DFT results

Compound & Space group & Case & Theory & Calculated band gap E$_{g}$ [eV] & lab value \\
\hline
ZrCuGeAs & #129 & (100) slab, 7.4 Å thick layer & HSE06 & 0.00 & - \\
Sc$_{6}$Zn$_{5}$Sn & #65 & - & HSEsol & 0.00 & - \\
RhPtPd$_{2}$Ga$_{2}$ & #26 & - & SG4 & 0.00 & - \\
AgCu2Al2 & P4/mbm & (100) surface, 10.7 Å film & HISS & 0.00 & - \\
Ag$_{8}$In$_{3}$ & #12 & (100) slab, 9.0 Å thick layer & r2SCAN+D3(BJ)-ATM+SOC & 0.00 & - \\
KBH4 & P42/nmc & - & PBEsol & 5.80 & - \\
Mg$_{3}$Pt$_{2}$PdGa$_{3}$ & #189 & (10$\bar{1}$0) slab, 6.0 Å thick layer & r2SCAN+D3(BJ)-ATM & 0.00 & - \\
GaTaO4 & C2/m & (100) surface, 12.0 Å film & HSE03 & 2.99 & bulk GaTaO4 (P2/c): band gap = 4.61 eV (powder, diffuse reflectance) \\
Co2Sb3 & R-3c & - & PBEsol & 0.00 & - \\
Ge$_{3}$C$_{5}$ & #8 & - & r²SCAN & 1.11 & - \\
ordered GeSe$_{0.375}$S$_{0.125}$Te$_{0.5}$ & - & isolated sheet & HSE12 & 1.03 & - \\
Hf$_{4}$ZnGa & #124 & (101) slab, 8.1 Å thick layer & HSE06 & 0.00 & - \\
Nb$_{2}$VC$_{2}$ & - & thin (001)-oriented layer, ca. 11 Å thick, in the ordered crystal's own setting, outermost V sites occupied by Ta & HSE06 & 0.00 & - \\
ordered InGa$_{3}$As$_{0.5}$P$_{0.5}$Bi$_{3}$ & #44 & - & PBEsol & 0.00 & - \\
HfZr2Co3 & P-3m1 & (10-10) surface, 11.5 Å film & HISS & 0.00 & - \\
Zr$_{3}$Ti$_{3}$CoS$_{2}$ & #189 & - & HSE06 & 0.00 & - \\
CoPd & - & thin (10$\bar{1}$0)-oriented layer, ~9 Å thick ({211} of the parent cubic lattice), outermost Pd replaced by Pt & HSE06 & 0.00 & - \\
TlInB$_{2}$O$_{6}$ & #148 & - & mBJ & 3.15 & - \\
ordered Cs$_{0.5}$Rb$_{0.25}$K$_{0.25}$CdSb & #12 & - & HSE06 & 0.80 & - \\
Mg$_{2}$Ga & #155 & (10$\bar{1}$0) slab, 6.2 Å thick layer & HSE12 & 0.00 & - \\
Sc$_{5}$MnCu$_{4}$ & #123 & (110) slab, 9.0 Å thick layer & r2SCAN+rVV10 & 0.00 & - \\
ordered Cd$_{0.2}$Zn$_{0.8}$Se$_{0.8}$Te$_{0.2}$ & #44 & (010) slab, 4.1 Å thick layer & PBEsol & 1.54 & - \\
NbMo$_{3}$ & #225 & - & r²SCAN & 0.00 & - \\
ZrSb & Cmcm & (010) surface, 15.6 Å film & HISS & 0.00 & - \\
TiNb$_{3}$C$_{3}$ & #160 & (11$\bar{2}$0) slab, 7.7 Å thick layer & HSEsol & 0.00 & - \\
Fe$_{3}$In & #194 & - & r²SCAN & 0.00 & - \\
CdSnO$_{2}$ & #11 & (100) slab, 11.9 Å thick layer & PBEsol & 1.23 & - \\
La2Ni4P3 & I-4m2 & (100) surface, 7.9 Å film & HSE06 & 0.00 & - \\
CuCdAlS3 & Cm & (010) surface, 5.7 Å film & PBEsol & 1.01 & - \\
Ba2Pd6AlSb & R-3m & - & vdW-DF3-opt2 & 0.00 & - \\
ordered Al$_{0.5}$In$_{0.5}$GaO$_{3}$ & #144 & - & PBEsol & 2.39 & - \\
Nb4VGe3 & I4/mcm & (101) surface, 11.2 Å film & HSE12s & 0.00 & - \\